Computed values

[LDA] Sn4SSe7 [C2] (remark: doubtful: it relaxed to a cell whose proportions differ from the given one's by over 8%): volume = 28.2 Å³/atom
[r2SCAN] zinc-blende ZnS [F-43m]: volume = 19.4 Å³/atom; vs experiment: volume 19.78 Å³/atom (diffraction)
[GFN1-xTB (tight binding)] monoclinic Ti₃HfO₈ [P2/m], under biaxial strain of -0.5% in the (100) plane: volume = 9.7 Å³/atom
[SevenNet-l3i5 (machine-learned potential)] tetragonal NbTaK₂O₆ [P4mm], under biaxial strain of +2% in the (001) plane: volume = 13.6 Å³/atom
[PBE] InAlS3 [P63/mmc]: volume = 21.1 Å³/atom
[PBEsol] CdHgSTe [P3m1], -2% biaxial strain in the (0001) plane: volume = 29.0 Å³/atom
[PBEsol] anatase (TiO₂), under biaxial strain of -0.5% in the (110) plane: volume = 11.3 Å³/atom; vs experiment: unstrained TiO2 (I41/amd): volume 11.35 Å³/atom (298 K, diffraction)
[PET-OMat-S (machine-learned potential)] tetragonal SnGe [I-4m2], external pressure of 4 GPa: volume = 22.4 Å³/atom
[SevenNet-0 (machine-learned potential)] orthorhombic Ni₂GeSi [Pmc2₁]: volume = 12.9 Å³/atom
[PET-OMAD-S+D3(BJ) (machine-learned potential)] hexagonal Mo₃WS₈ [P-6m2], under biaxial strain of +1% in the (0001) plane: volume = 16.6 Å³/atom
[PBEsol] cubic PtRu₇ [Im-3m]: volume = 14.0 Å³/atom
[MACE-MPA-0 (machine-learned potential)] CdZnS2 [P-4m2]: volume = 23.0 Å³/atom
[PET-MAD-S 1.6+D3(BJ) (machine-learned potential)] rhombohedral HTaO₃ [R-3] (remark: doubtful: it relaxed to a cell whose proportions differ from the given one's by over 8%): volume = 10.3 Å³/atom
[PET-OMat-S+D3(BJ) (machine-learned potential)] tetragonal Ti₂LaKO₆ [P4/mmm]: volume = 12.0 Å³/atom
[PBE] tetragonal NiW [P4/mmm], under biaxial strain of -2.4% in the (001) plane: volume = 13.2 Å³/atom
[PBEsol] tetragonal Hg₂SSe [P-4m2]: volume = 27.2 Å³/atom